PBEsol predicts that a (110)-oriented Ta₂NbRu₃ surface (space group P4/mmm) (4.3 Å thick layer) has a computed E_gap of 0.00 eV. PBE gives GeC₃Si₄O₁₆ (space group C2) a computed E_gap of 5.15 eV. HSEsol gives the (11-20) surface of CuPt-ordered Ga2PAs (space group R3m) (3.9 Å film) a computed E_gap of 2.35 eV. Measurements on bulk Ga2PAs (alloy, F-43m) find a band gap of 2.0 eV (300 K). PBE+D3(BJ) predicts that a sheet of brucite (MgH₂O₂) (5 monolayers) has a computed E_gap of 3.33 eV. HSE06 gives a (11-20)-oriented GaAlPSb surface (space group P3m1) (8.3 Å thick layer) a computed E_gap of 1.85 eV. B3LYP gives MgZnGe₂O₄ (space group Pm) a computed E_gap of 3.47 eV. LDA predicts that a sheet of Sb2SeTe2 (space group Pm) (1 layer) has a computed E_gap of 0.64 eV. Experimentally, bulk Sb2SeTe2 (alloy, R-3m) has a band gap of 0.24 eV (300 K, infrared transmission). PBE0@PBE predicts that the (100) surface of ZrO2 (space group P42/nmc) (9.0 Å film) has a computed E_gap of 5.64 eV. When bulk ZrO2 (tetragonal, P42/nmc) is measured, the band gap is 5.8 eV. HSE06@PBE gives a (110)-oriented CsKSnCl₆ surface (space group F-43m) (11.2 Å thick layer) a computed E_gap of 3.95 eV. RPBE predicts that WMoO6 (space group Pmc21) has a computed E_gap of 1.45 eV. PBEsol predicts that a (0001)-oriented corundum-type In₂O₃ surface (4.8 Å thick layer) has a computed E_gap of 1.21 eV. In the lab, bulk In2O3 (corundum type, R-3c) shows a band gap of 3.0 eV (approximate). PBEsol gives YInSc₄Ga₂N₈ (space group C222) a computed E_gap of 1.14 eV.